MACE-MPA-0 (machine-learned potential) predicts that LiIO3 (P63) has a volume of 13.9 Å³ per atom. When it is measured, the volume is 13.44 Å³/atom (diffraction).
DFT-r2SCAN gives Ni incorporated on the Ge sublattice (NiGe) in ordered TiSi<sub>0.75</sub>Ge<sub>0.25</sub> (Fmmm) (1 out of 4) a density of states within about 0.4 eV of the Fermi level of 0.566 states/eV per atom.
DFT-PBE gives a (0001)-oriented β-Si<sub>3</sub>N<sub>4</sub> surface (4.4 Å thick film) (remark: doubtful: it includes the strain energy of another functional's geometry) a surface energy of 2.83 J/m². As measured, Si3N4 (phase not stated) has a mean surface energy of 1.8 J/m² (clean powder surface).
DFT-HSE06 gives Y2ScAlN4 (R3m) a computed smallest direct gap of 2.259 eV.
DFT-r2SCAN gives the (010) surface of NbVO5 (Cm) (5.5 Å film) an ionization energy of 6.89 eV.
DFT-PBE predicts that Cd4Hg2SSe5 (P3m1) has a lattice constant a of 4.370 Å and a lattice constant c of 21.45 Å.
optB88-vdW predicts that the (100) surface of PtNiGe2 (Pmn21) (7.3 Å film) (remark: doubtful: it includes the strain energy of another functional's geometry) has a surface energy of 1.36 J/m².
PBE+D3(BJ) gives a two-dimensional structure of TaAsBr (R3m) (number of layers: 2) a cleavage energy of 0.65 J/m².